Calculated properties

Compound & Symmetry & Theory & Lattice parameter along the a axis [Å] & observed \\
\hline
cubic double perovskite Ba$_{2}$MgWO$_{6}$ & - & r²SCAN+D3 & 8.085 & a = 8.101 Å (single crystal, 100 K, single-crystal X-ray diffraction) \\
B2 TiOs & - & PBE+D3 & 3.064 & a = 3.077 Å (B2) \\
cubic GeTe & Fm-3m & revPBE & 6.056 & a = 6.02 Å (diffraction) \\
spinel CdIn$_{2}$S$_{4}$ & - & DFT (PBEsol) & 10.850 & a = 10.854 Å (powder X-ray diffraction) \\